Calculated properties

compound & space group & theory & mean atomic volume [Å^3/atom] & measured \\
\hline
Zn3In2Te6 & R3 & r²SCAN & 32.3 & - \\
NaCl-type TbBi & - & r²SCAN+rVV10 & 31.2 & volume 30.96 Å³/atom (diffraction) \\
Ho2Fe2Si2C & C2/m & r²SCAN+rVV10 & 15.2 & - \\
ErInO3 & P63cm & HSE & 13.7 & - \\